DFT results

defect chalcopyrite HgAl₂S₄
functional: HSE12s
calculated largest gap near EF: 3.207 eV
calculated energy of the lowest unoccupied state relative to the highest occupied state: 3.207 eV

InAlS2 (space group I4/mcm), (100) surface, 3.9 Å film
functional: PBEsol
EA: 5.08 eV

Na₂Ti₆O₁₃ (space group C2/m, no. 12), neutral vacant O site (VO) (site 1 of 7), 42-atom cell, chemical potentials of the pure elements
functional: r²SCAN+D3(BJ)-ATM
defect formation energy: 6.14 eV

TiIr₅ (space group Cmmm, no. 65), (010) slab, thickness t = 11.6 Å
functional: r²SCAN+SOC
average DOS within approximately ±0.2 eV of the Fermi level: 0.914 states/eV per atom

Y₂Zr₂N₃ (space group P1̄, no. 2), neutral Zr-on-Y antisite defect (ZrY), 35 atoms/cell
functional: BEEF-vdW
average DOS within approximately ±0.4 eV of the Fermi level: 0.386 states/eV per atom

GeO₂ (space group Pna2₁, no. 33)
functional: DD-RSH-CAM
calculated largest gap near EF: 8.490 eV
calculated energy of the lowest unoccupied state relative to the highest occupied state: 8.490 eV
lab value: GeO2 (rutile, P42/mnm): band gap 4.68 eV (10 K, optical absorption)

TiSbTe (space group Immm, no. 71)
functional: PET-MAD-S 1.6 (machine-learned potential)
bulk modulus K: 73 GPa

Li₄Ti₄Pt₄AlGa₃ (space group I4mm, no. 107)
functional: PET-OMAD-S (machine-learned potential)
cell volume per atom: 14.7 Å^3/atom

Mo3WSe4S4 (space group Cm)
functional: rVV10
E_mix (ref. Mo₃WS₈ and Mo₃WSe₈, both Imm2): -0.226 meV atom⁻¹

NiAs-type CoSb (space group P6₃/mmc, no. 194)
functional: LDA
average DOS within approximately ±0.4 eV of the Fermi level: 0.756 states/eV per atom

Mg₄Pd₃ (space group R3̄, no. 148), Ag-on-Pd substitution (AgPd), 1 out of 12
functional: r2SCAN
remark: doubtful
average DOS within approximately ±0.4 eV of the Fermi level: 0.358 states/eV per atom

Nb2V2CN3 (space group P3m1), neutral N interstitial, 32-atom cell
functional: r2SCAN
average DOS within approximately ±0.4 eV of the Fermi level: 0.364 states/eV per atom

In₃PAsSb (space group P4̄m2, no. 115), neutral vacant P site (VP) (site 1 of 2), 24-atom cell, chemical potentials of the pure elements
functional: r2SCAN
defect formation energy: 2.04 eV

CaMn2NAs (space group Cmcm), neutral As-on-N antisite, 30-atom cell, from the pure elements
functional: PBEsol
defect formation energy: 2.44 eV

AgAlSSe (space group I2₁2₁2₁, no. 24), Zn-on-Al substitution (ZnAl), 1 out of 8
functional: DD-RSH-CAM
remark: doubtful
total spin moment per cell: 0.500 μB
maximum atom-resolved spin moment: 0.137 μB

Zn₂Cd₄S₅Se (space group P1, no. 1)
functional: HSE06
ΔEf: -0.83 eV atom⁻¹

L12-ordered CrPt₃, Ge-on-Pt substitution (GePt), dopant: Ge, 4.17%
functional: HSE06
remark: doubtful: the cells may be in different spin or electronic states, so their differences needn't come from the stated change
average DOS within approximately ±0.4 eV of the Fermi level: 0.538 states/eV per atom
spin polarization near the Fermi level: 27.39 %
total spin moment per cell: 25.98 μB
maximum atom-resolved spin moment: 3.493 μB

MnTi₃C₂As₂ (space group P3m1, no. 156), neutral Mn-on-As antisite defect (MnAs) (next to 6 Ti), 32 atoms/cell
functional: PBEsol
average DOS within approximately ±0.4 eV of the Fermi level: 0.546 states/eV per atom
spin polarization near the Fermi level: -0.15 %
total spin moment per cell: 9.558 μB
maximum atom-resolved spin moment: 3.344 μB

Zr₂Sn₃S₃Se₇ (space group Cm, no. 8), 2D slab, 1L
functional: HSE06+D3(BJ)
calculated lowest direct bandgap: 1.302 eV

Ta₂Ru (space group I4/mmm, no. 139), (001) slab, thickness t = 4.8 Å
functional: r²SCAN+SOC
calculated VBM–CBM gap: 0.00 eV

LaAu2Zn2 (space group I4/mmm), (100) surface, 6.1 Å film
functional: r2SCAN
E_surf: 1.12 J/m²

Li₂Ta₃N₅ (space group C2/m, no. 12)
functional: r2SCAN
ΔEf: -1.30 eV atom⁻¹

ScPt₂Zn (space group I4/mmm, no. 139), neutral Pt-on-Zn antisite defect (PtZn), 32 atoms/cell
functional: HSE06
average DOS within approximately ±0.4 eV of the Fermi level: 0.230 states/eV per atom

Ca₂C₃ (space group Pnnm, no. 58)
functional: PET-MAD-S 1.6 (machine-learned potential)
cell volume per atom: 16.9 Å^3/atom

Ba₃OS₂ (space group P3̄m1, no. 164), neutral O interstitial (Oᵢ), 24 atoms/cell
functional: GW (G₀W₀@r²SCAN)
calculated largest gap near EF: 3.253 eV
calculated energy of the lowest unoccupied state relative to the highest occupied state: 3.253 eV

NbCu₂ (space group P6/mmm, no. 191)
functional: PBEsol
remark: doubtful
average DOS within approximately ±0.4 eV of the Fermi level: 0.311 states/eV per atom

Zr₂AuB₂ (space group Cmmm, no. 65), (110) slab, thickness t = 9.1 Å
functional: HSE06
remark: doubtful: it includes the strain energy of another functional's geometry
E_surf: 2.67 J/m²

Cd2Zn5S6Se (space group R3m), neutral S vacancy (site 5 of 6), 42-atom cell, from the pure elements
functional: SG4
defect formation energy: 3.03 eV

MgLa₂ (space group I4/mmm, no. 139), Y-on-La substitution (YLa), 1 out of 18
functional: r²SCAN-L
average DOS within approximately ±0.4 eV of the Fermi level: 1.265 states/eV per atom

FrCrN₂ (space group Fd3̄m, no. 227), Mo-on-Cr substitution (MoCr), 1 out of 8
functional: HSE06
average DOS within approximately ±0.4 eV of the Fermi level: 0.314 states/eV per atom

Ba₃Ru₂ZnO₉ (space group P3̄m1, no. 164)
functional: r2SCAN
ΔEf: -2.09 eV atom⁻¹

Cd₂ZnS₂Te (space group Imm2, no. 44), (010) slab, thickness t = 4.2 Å
functional: HSE06
EA: 3.22 eV